DFT results

With DFT-r2SCAN, we obtain for ScAcTeO6 (P312) (-1% strain applied along the [0001] axis) (remark: without LO-TO splitting) a highest-frequency Γ mode without LO–TO splitting of 702 cm-1.
Calculations on Zn2Cd2Mg2Se3S3 (P1) with r2SCAN+D3(BJ) (remark: doubtful: it includes the strain energy of another functional's geometry) yield an alloy formation enthalpy from the Cm parent compounds MgCdZnSe3 and MgCdZnS3 of 1.548 meV atom⁻¹.
Calculations on AlAgTi6 (P-6m2) with PET-OMat-S (machine-learned potential) yield a lowest zone-centre optic mode frequency (negative when imaginary) of 112.7 cm-1.
With DFT-HSE06, we obtain for BiK2Cs (Immm) an average volume per atom of 43.1 A^3/atom.
With SG4, we obtain for Cu2Mg2Ba (I4/mmm) (+1.5% strain applied along the [001] axis) a computed band-gap energy of 0.00 eV.
Calculations on La5C (R-3m) with DFT (LDA) yield an average volume per atom of 29.1 A^3/atom.
Calculations on InK2Br5 (C2) with DFT-HSE06 yield a computed band-gap energy of 3.96 eV.
In the lab, MgTiO3 (R-3) shows a refractive index of 2.19 (geikielite (hexagonal), mean index). Calculations on ilmenite magnesium metatitanate with SOGGA yield a lowest zone-centre optic mode frequency (negative when imaginary) of 223.6 cm-1, a mean high-frequency relative permittivity of 4.764, a polarization-averaged long-wavelength refractive index of 2.183 and a Δn (n_e − n_o) of -0.299.
With DFT-PBEsol, we obtain for CaCs2Cl4 (I4/mmm) an average volume per atom of 34.5 A^3/atom.
With DFT (LDA), we obtain for Ni2PdCuGe2 (P4mm) an E_f of -0.29 eV atom⁻¹.
When unstrained HgO (Pnma) is measured, the volume is 16.07 Å³/atom (diffraction). With rVV10, we obtain for montroydite (mercury oxide) (+1% equibiaxial strain in (001)) an average volume per atom of 17.2 A^3/atom.
With PBEsol+DMFT, we obtain for SrPbFeBiO6 (F-43m) (on the lattice of SrPbFeNbO6) a largest long-lived d-shell local moment in the paramagnetic state of 4.496 Bohr magnetons and a maximum instantaneous local moment of a d shell of 4.551 Bohr magnetons.